DFT results

## ilmenite iron(II) titanate in R-3, #148
HSE results
heat of formation: -2.57 eV/atom
lab value: formation enthalpy -295.55 kcal/mol (298 K)

## WC-type hafnium monosulfide in P-6m2, #187
r2SCAN+rVV10 results
heat of formation: -1.74 eV/atom

## FeSi17N24 in Pm, #6
PBE0 results
heat of formation: -1.07 eV/atom

## Mn2FeAl3 in P4/mmm, #123
r²SCAN results
heat of formation: -0.28 eV/atom

## Li2TeI6 in R-3
r2SCAN+D4 results
heat of formation: -0.71 eV/atom

## CrTa11N12 in R32
GGA-PBEsol results
heat of formation: -1.26 eV/atom

## Na3Os4O12 in Im-3, #204
r2SCAN+rVV10 results
heat of formation: -1.37 eV/atom

## magnesium antimonate (MgSb2O6) in P4_2/mnm, #136
r²SCAN results
heat of formation: -1.95 eV/atom
lab value: formation enthalpy -1743 kJ/mol (bystromite (tetragonal), powder, 298.15 K, high-temperature oxide melt solution calorimetry)

## NiAl31O48 in P1, #1
r²SCAN results
heat of formation: -3.23 eV/atom

## Lu3ScS6 in R3
r²SCAN results
heat of formation: -2.27 eV/atom

## Ti3GeN in Pm-3m
r²SCAN results
heat of formation: -1.02 eV/atom

## FeCo6 in R-3, #148
r²SCAN results
heat of formation: 0.00 eV/atom